First-principles data

[PET-OMat-S (machine-learned potential)] AuCu₂Fe (space group #166): frequency of the lowest Γ-point optical mode (negative values denote imaginary frequencies) = 56.67 1/cm
[DFT (PBEsol)] Sc₂MgSe₄ (space group #111): C13 = 22.58 GPa, C33 = 32.65 GPa, C44 = 12.34 GPa, ν_VRH = 0.350, longitudinal acoustic velocity (polycrystalline average) = 3.259 km/s, polycrystalline transverse sound velocity = 1.563 km/s
[vdW-DF-C09] MoW₄Nb₃ (space group #123): average DOS within approximately ±0.2 eV of the Fermi level = 0.494 states/eV per atom
[hybrid DFT (HSE06)] Hf9Ni11 (space group I4/m): average DOS within approximately ±0.4 eV of the Fermi level = 0.428 states/eV per atom
[DFT (PBEsol)] InLu₂Si₂ (space group #71): atomic volume = 19.9 Å^3/atom
[PET-OMat-S (machine-learned potential)] RhHf₃ (space group #63) (remark: without LO-TO splitting): top zone-centre optical mode = 162 1/cm
[GFN1-xTB (tight binding)] GaAl3P4 (space group Pmm2), -1.5% biaxial strain in the (100) plane: energy relative to the unstrained structure = 4.017 meV per atom, average in-plane stress (tensile positive) = -2.117 GPa
[DFT (r2SCAN)] Cu₅NiPt₄ (space group #123): lattice parameter a = 2.748 Å, unit cell dimension c = 17.23 Å, crystal density = 14.76 g/cc, mean nearest-neighbour distance = 2.578 Å, shortest center-to-vertex distance in the Cu coordination polyhedron = 2.449 Å, largest Cu–ligand distance in the first coordination shell = 2.980 Å
[PET-MAD-S 1.6 (machine-learned potential)] GaInB₂As₄ (space group #8), under 5 GPa: atomic volume = 17.9 Å^3/atom
[DFT (r2SCAN)] RuRbCs₂F₆ (space group #87): calculated bandgap energy = 0.00 eV
[DFT (PBEsol)] Cu₃Ni₄Co (space group #10): shortest center-to-vertex distance in the Co coordination polyhedron = 2.420 Å, largest Co–ligand distance in the first coordination shell = 2.496 Å
[DFT (r2SCAN)] CoPtFe₃Mn (space group #25): magnetic moment per atom = 2.41 μB per atom
[hybrid DFT (HSE06)] ZnPt (space group #59): calculated bandgap energy = 0.00 eV
[DFT (r2SCAN)] Ga₃CuAgNi₃ (space group #25): average DOS within approximately ±0.2 eV of the Fermi level = 0.465 states/eV per atom
[PBEsol+DMFT] PdTa2O6 (space group Cmmm): maximum PM-phase persistent d-shell moment = 1.553 μB, largest instantaneous d-electron local moment = 1.681 μB
[PET-OMat-S (machine-learned potential)] Ta₃W₂Nb₄ (space group #164): C44 = 36.28 GPa, ν_VRH = 0.429, longitudinal acoustic velocity (polycrystalline average) = 4.199 km/s, polycrystalline transverse sound velocity = 1.480 km/s, Debye temperature ΘD from the average sound velocity = 192.0 K
[HISS] GeSe₂ (space group #122), -1.5% (110) biaxial strain: calculated bandgap energy = 2.97 eV [experiment: unstrained GeSe2 (amorphous, glass): optical gap = 2.24 eV (approximate)]
[DFT (r2SCAN)] chalcopyrite AlAgTe₂, -1.5% (100) biaxial strain: atomic volume = 30.3 Å^3/atom [experiment: unstrained AlAgTe2 (I-42d): volume = 29.31 Å³/atom (diffraction)]
[DFT (PBEsol)] SnAg₂BaTeS₂Se (space group #1): lattice parameter a = 6.448 Å, lattice parameter b = 6.553 Å, unit cell dimension c = 6.632 Å, crystal density = 5.706 g/cc, mean nearest-neighbour distance = 2.589 Å
[r2SCAN+rVV10] C₁₄H₁₄N₄O₄ (space group #2): calculated bandgap energy = 1.91 eV
[DFT (r2SCAN)] Al₇RuNb₂Ti₂ (space group #44): crystal density = 5.080 g/cc, mean nearest-neighbour distance = 2.720 Å, lattice parameter a = 3.918 Å, lattice parameter b = 3.975 Å, unit cell dimension c = 23.99 Å, avg. NN distance at the Ru site (12 neighbors) = 2.740 Å
[DFT (r2SCAN)] VWAs2 (space group Pmc21): Debye temperature ΘD from the average sound velocity = 396.7 K
[PBEsol+D3(BJ)] C₆H₄S₄ (space group #14), under 6 GPa: average electron effective mass = 0.93 m_0
[DFT (r2SCAN)] α-quartz SiO₂ (space group #154): strong optical absorption onset E_onset at 10 μm⁻¹ = 8.415 eV, optical reflectivity at a wavelength of 589 nm = 4.536 %, RI at 589 nm = 1.541, extinction coefficient κ (λ = 589 nm) = 0.000, RI at 193 nm = 1.669, extinction coefficient κ (λ = 193 nm) = 0.000 [experiment: refractive index = 1.553 (quartz, at 589.3 nm, 293 K)]
[DFT (r2SCAN)] Y₈ON (space group #5), +1.5% (010) biaxial strain: average DOS within approximately ±0.2 eV of the Fermi level = 1.360 states/eV per atom, energy relative to the unstrained structure = 2.323 meV per atom, average in-plane stress (tensile positive) = 0.807 GPa
[hybrid DFT (HSE06)] VS (space group #225) (remark: not the ground state): maximum local spin moment = 2.665 μB
[DFT (r2SCAN)] RuV₅Ge₂ (space group #115), uniaxial strain ∥ [100]: -2.4%, transverse dimensions constant: average DOS within approximately ±0.2 eV of the Fermi level = 0.508 states/eV per atom, energy relative to the unstrained structure = 9.861 meV per atom, uniaxial stress (+ tensile, − compressive) = -10.34 GPa
[DFT (PBEsol)] NiHf₂Si₂ (space group #12), +1.2% (001) biaxial strain: average DOS within approximately ±0.2 eV of the Fermi level = 0.531 states/eV per atom, energy relative to the unstrained structure = 3.711 meV per atom, average in-plane stress (tensile positive) = 3.238 GPa
[DFT (r2SCAN)] TiSnTaS6 (space group R3), +0.8% biaxial strain in the (0001) plane: average DOS within approximately ±0.2 eV of the Fermi level = 0.201 states/eV per atom
[PBEsol+SOC] Ti5Cu3 (space group P4/mmm): average DOS within approximately ±0.2 eV of the Fermi level = 0.813 states/eV per atom
[DFT-LDA] CoIr₂Ti₄ (space group #166): average DOS within approximately ±0.2 eV of the Fermi level = 1.007 states/eV per atom, maximum local spin moment = 0.001 μB
[hybrid DFT (HSE06)] MnBa₂Se₄ (space group #69) (remark: not the ground state): calculated bandgap energy = 0.00 eV